Formula	Symmetry	System	Theory	Remark	Result	observed
LiBC (lithium borocarbide)	P6_3/mmc, hexagonal	neutral B-on-C antisite, 54-atom host supercell	PBE	-	mean outward shift of the defect site's first shell of neighbours 0.070 Å; largest shift of a host atom 0.070 Å	-
HfSiO4 (hafnium orthosilicate)	Cmmm, orthorhombic	(010) facet, t_film = 13.0 Å	PBE	-	theoretical smallest direct gap 1.529 eV	-
rhombohedral BFO	-	neutral missing O atom, 40-atom supercell, referenced to the pure elements	PBEsol	-	formation energy 3.48 eV	-
indium gallium aluminum antimonide InGaAl2Sb4	Cm, monoclinic	-	r²SCAN	-	theoretical band gap 0.50 eV	-
Ge2BiSbTe5	R3m, rhombohedral	Hf on the Bi site, substitution level 1/4	rVV10	-	substitution energy -0.78 eV	-
magnesium cadmium zinc oxide MgCdZn4O6	Cm, monoclinic	neutral Mg-on-Zn antisite (site 3 of 4), 24-atom host supercell	PBEsol	-	mean outward shift of the defect site's first shell of neighbours -0.004 Å; largest shift of a host atom 0.012 Å	-
TiMo7 intermetallic	Cmmm, orthorhombic	Nb on the Mo site (site 1 of 4), with 3.57% niobium	PBEsol	-	density of states within about 0.4 eV of the Fermi level 0.579 states/eV per atom	-
baddeleyite-type TaNO	-	-	r2SCAN+D3(BJ)-ATM	-	volume 10.6 Å³ per atom	volume = 10.66 Å³/atom (diffraction)
Ga2TeSe	P3m1	sheet, 3 layers	LDA	doubtful	ionization potential 4.67 eV	-
Sc2Zn2AlInO8	Cm, monoclinic	-	revPBE	-	hole mass (harmonic mean over directions) 0.892 m_e	-
zinc cadmium titanium oxide ZnCdTi2O6	R3, rhombohedral	neutral missing O atom (3-fold site), 40-atom supercell, referenced to the pure elements	r²SCAN	-	formation energy 5.15 eV	-
Si4GeC3	P-43m, cubic	-	PBE	-	density 3.569 g/cm³; mean distance to the nearest neighbour 2.004 Å; lattice constant a 4.685 Å; mean distance from C to its 4 nearest neighbours 1.974 Å; mean distance from Ge to its 4 nearest neighbours 2.216 Å	-
zirconium niobium carbide Zr3NbC4	R-3m, rhombohedral	neutral missing C atom (next to 3 Nb and 3 Zr), 32-atom host supercell	r2SCAN+rVV10	-	density of states within about 0.4 eV of the Fermi level 0.239 states/eV per atom	-
AlB2N3	Cmc2_1, orthorhombic	neutral missing Al atom, 48-atom supercell, referenced to the pure elements	PBE	-	formation energy 5.80 eV	-
BN	-	Se substituting for N in a sheet, 1 in 16	PBE	doubtful	electron affinity 2.31 eV	-
indium copper oxide InCu3O2	R-3m, rhombohedral	(0001) facet, t_film = 9.7 Å	SevenNet-0 (machine-learned potential)	-	surface energy 0.25 J/m²	-
Mn3Zn2Al intermetallic	P4/mmm, tetragonal	(110) facet, t_film = 5.8 Å	PBE	-	mean distance to the nearest neighbour 2.607 Å; distance between the film's outermost nuclei 4.124 Å; shortest distance between two atoms 2.576 Å	-
3C-silicon carbide	F-43m, cubic	(110) facet, 10.8 Å layer with hydrogen surface passivation	HSE06@PBE	-	theoretical smallest direct gap 2.840 eV	bulk SiC (cubic, F-43m): smallest direct gap = 6.0 eV (300 K)
cuprite dicopper oxide	-	(111) facet, t_film = 9.8 Å	PBEsol+U	-	theoretical band gap 0.90 eV	bulk Cu2O (cuprite, Pn-3m): band gap = 2.17 eV
Heusler Co2MnGa	-	Ti on the Mn site, substitution level 1/8	PBEsol	-	density of states within about 0.4 eV of the Fermi level 0.573 states/eV per atom; spin polarisation near the Fermi level 63.64 %; net spin moment of the cell 29.48 μB; largest spin moment on one atom 2.642 μB	-
indium gallium oxide InGaO3	R-3, rhombohedral	Si on the Ga site, with 25% silicon	PBEsol	-	lattice constant a 5.203 Å; lattice constant c 14.28 Å; mean distance from the doped site to its 6 nearest neighbours 1.846 Å; change in volume per atom -0.366 %	-
Li5NCl2	R-3m, rhombohedral	-	PBE0	-	theoretical widest gap near the Fermi level 3.861 eV; theoretical gap between filled and empty levels 3.861 eV	-
C16 Zr2Rh	-	Au on the Rh site, substitution level 1/8	AM05	doubtful: it includes the strain energy of another functional's geometry	substitution energy 0.37 eV	-
CuAl2 (copper dialuminide)	Cmmm, orthorhombic	(010) facet, t_film = 5.8 Å	LDA	-	theoretical band gap 0.00 eV	bulk CuAl2 (CuAl2 type, I4/mcm): band gap = 0 eV (a metal, no gap)
SnGe2SeTe2	Cm, monoclinic	(010) facet, t_film = 8.3 Å	PBEsol	-	ionization potential 4.70 eV	-
Y4As2S3	P-6m2, hexagonal	Sr on the Y site (10-fold site), substitution level 1/12	PBEsol	-	lattice constant a 8.277 Å; lattice constant c 3.807 Å; mean distance from the doped site to its 2 nearest neighbours 2.800 Å; change in volume per atom 1.594 %	-
Sn3SiGeC3	P3m1, trigonal	-	SCAN	doubtful: it includes the strain energy of another functional's geometry	formation energy 0.49 eV per atom	-
Ni	-	(001) film, about 9 Å thick, with Fe for the outermost Ni	PBEsol	-	mean distance to the nearest neighbour 2.449 Å; height between the outermost atoms 7.042 Å; distance from a replaced site to the nearest atom of the rest of the film 2.475 Å	-
silicon-I	-	(111) facet, 15.8 Å layer with hydrogen surface passivation	PBEsol	-	ionization potential 4.70 eV	-
mercury indium telluride HgIn2Te4	I-42m, tetragonal	-	PBEsol	-	formation energy -0.26 eV per atom	-
sinoite (disilicon dinitride oxide)	-	(110) facet, t_film = 9.4 Å	PBEsol	-	mean distance to the nearest neighbour 1.656 Å; distance between the film's outermost nuclei 7.836 Å; shortest distance between two atoms 1.608 Å	-
nickel tin bismuth antimonide Ni6Sn2BiSb	Pmm2, orthorhombic	-	r²SCAN	-	density of states within about 0.4 eV of the Fermi level 0.478 states/eV per atom	-